DFT results

- ordered Cd₀.₅Zn₀.₃₇₅Hg₀.₁₂₅Se₀.₅Te₀.₅ in Cm: Stillinger-Weber (force field) mean atomic volume 28.5 Å³ per atom
- Fe₃Ga₂, film with its surfaces parallel to the (101̄1) planes, thickness of about 8 Å, with substitution of the outermost Fe by Mo: r2SCAN meta-GGA (remark: doubtful) electron work function 4.21 eV
- Co5Pt2Pd in R3m: r2SCAN meta-GGA density of states within about 0.4 eV of the Fermi energy 0.896 states/eV per atom, DOS spin polarization near EF -67.14 %, maximum local spin moment 2.113 μB
- Ta₃Cu₂AuZn₆ in Cmmm: AM05 density of states within about 0.4 eV of the Fermi energy 0.369 states/eV per atom
- BaRu₂O₆ in Pbam, (010) surface, 10.1 Å thick: HSE06 hybrid DFT density of states within about 0.2 eV of the Fermi energy 0.378 states/eV per atom
- coesite (silicon dioxide), Si-site Bi (Bi_Si) (site 2 of 2), 1 of 8 replaced: r2SCAN meta-GGA net spin magnetic moment per cell 1 μB, maximum local spin moment 0.236 μB
- Ru₃Ni in P6̄m2, (112̄0) surface, 5.3 Å thick: optB86b-vdW net magnetic moment μ 0.17 μB/atom
- Sr₂PtPd₃ in R3̄m, Pt-site Ga (Ga_Pt), 1 of 4 replaced: r2SCAN+rVV10 substitution energy 0.09 eV
- Mg₂Pd in I4/mcm, (100) surface, 12.6 Å thick: DFT (PBEsol) surface energy γ 1.33 J/m2
- copper(II) orthovanadate (Cu₃V₂O₈) in P1̄: HSE06 hybrid DFT unit cell dimension a 5.104 Å, lattice constant b 5.749 Å, c-axis lattice parameter 6.482 Å; vs experiment: a = 5.185, b = 5.345, c = 6.51 Å (triclinic, powder XRD, on the paper's own axes)
- Rb₂NaCrF₆ in Fm3̄m, Rb-site Cs (Cs_Rb), 1 of 6 replaced: r2SCAN meta-GGA unit cell dimension a 8.443 Å, ⟨d⟩ from the doped site to its 12 NNs 3.028 Å, change in cell volume per atom 1.803 %
- NaMnBi in P4/nmm, neutral interstitial Mn (Mnᵢ), simulation box of 24 atoms: DFT (PBEsol) (remark: doubtful: the moment doesn't fit the electron count, so bands are partly filled on this k-mesh) net spin magnetic moment per cell 3.324 μB, maximum local spin moment 3.807 μB
- ordered Ba₀.₅Sr₀.₅GaAl in P4mm, neutral H interstitial (Hᵢ), simulation box of 24 atoms: DFT-LDA density of states within about 0.4 eV of the Fermi energy 0.364 states/eV per atom
- CaNiRuGe2 in I-4m2, neutral N interstitial, 25-atom cell: HSE06 hybrid DFT density of states within about 0.4 eV of the Fermi energy 0.269 states/eV per atom
- BaPdAgZn in R3m, (11-20) surface, 6.7 Å film: r2SCAN meta-GGA mean nearest-neighbour distance 2.739 Å, slab thickness d between the centres of the outermost atoms 4.955 Å, shortest nearest-neighbor distance 2.507 Å
- Na5AuBr2Cl2 in C2/m: SCAN (remark: doubtful: it includes the strain energy of another functional's geometry) formation energy per atom -1.62 eV per atom
- MgY₂ in Cmcm, (001) surface, 13.5 Å thick: SG4 density of states within about 0.2 eV of the Fermi energy 1.396 states/eV per atom
- ScGeSb₃Te₇ in P3m1, neutral missing Te atom (V_Te) (site 7 of 7), simulation box of 36 atoms: r2SCAN+rVV10 calculated max. energy gap near EF 0.240 eV, calculated gap between the highest occupied and lowest unoccupied levels 0.000 eV
- CoPt₅ in P4/mmm: EAM (force field) C44 86.26 GPa, Poisson's ratio (Hill) 0.383, longitudinal sound velocity vl (polycrystalline) 4.240 km s⁻¹, polycrystalline transverse sound velocity 1.844 km s⁻¹, elastic Debye temperature θD 255.3 K
- In₃Al₃P₅Sb in Cm, neutral missing P atom (V_P) (site 4 of 5), pure-element reservoirs, 36-atom supercell: DFT-LDA (remark: doubtful: it includes the strain energy of another functional's geometry) formation enthalpy 3.02 eV
- Hf₂Ti₃CN₄ in I4mm, (110) surface, 6.5 Å thick: PET-OMat-S (machine-learned potential) surface energy γ 1.19 J/m2
- TiZn₃ in P6₃/mmc: vdW-DF-C09 formation energy per atom -0.21 eV per atom
- Zn₃Se₂Te in Cc, Te-site As (As_Te), doped with 25% arsenic: HSE06 hybrid DFT calculated max. energy gap near EF 1.917 eV, calculated gap between the highest occupied and lowest unoccupied levels 0.000 eV
- FeCoHfSi2 in I-4m2, neutral Si-on-Co antisite, 25-atom cell: N12 density of states within about 0.4 eV of the Fermi energy 0.567 states/eV per atom
- RhAl₆Ge₂ in P31m, neutral missing Ge atom (V_Ge), pure-element reservoirs, 54-atom supercell: r2SCAN meta-GGA (remark: doubtful) formation enthalpy 1.13 eV
- TaMo in P4mm: SG4 density of states within about 0.2 eV of the Fermi energy 0.693 states/eV per atom
- cubic BaF2 in Fm-3m, (110) surface, 8.7 Å film: HSE06 hybrid DFT mean nearest-neighbour distance 2.592 Å, slab thickness d between the centres of the outermost atoms 6.449 Å, shortest nearest-neighbor distance 2.562 Å
- In2S3 in R-3c, Ti substituting for In, 1 in 16: DFT (PBEsol) net spin magnetic moment per cell 0.926 μB, maximum local spin moment 0.562 μB
- ordered Al₂Se₀.₅S₁.₅Te in Cm: DFT (PBEsol) formation energy per atom -0.81 eV per atom
- NiBi2F8, neutral Bi vacancy in a sheet, 33-atom cell: HSE06 hybrid DFT (remark: doubtful: the cell isn't fully relaxed) calculated max. energy gap near EF 2.039 eV, calculated gap between the highest occupied and lowest unoccupied levels 2.039 eV, net spin magnetic moment per cell 5 μB, maximum local spin moment 1.775 μB
- IrCoRhAl₄ in Amm2: MACE-MPA-0 (machine-learned potential) Voigt–Reuss–Hill shear modulus 86.53 GPa, E_Hill 221.5 GPa, maximum zone-centre vibrational frequency of the computational cell 359.1 cm⁻¹, mixing enthalpy with respect to Cmmm IrRh₂Al₄ and Cmmm IrCo₂Al₄ 8.500 meV per atom, Poisson's ratio (Hill) 0.280, longitudinal sound velocity vl (polycrystalline) 6.108 km s⁻¹
- WVS₂Se₂ in P1, neutral missing vanadium atom (Va_V) (next to 1 S and 5 Se), simulation box of 24 atoms: r2SCAN-L density of states within about 0.4 eV of the Fermi energy 0.390 states/eV per atom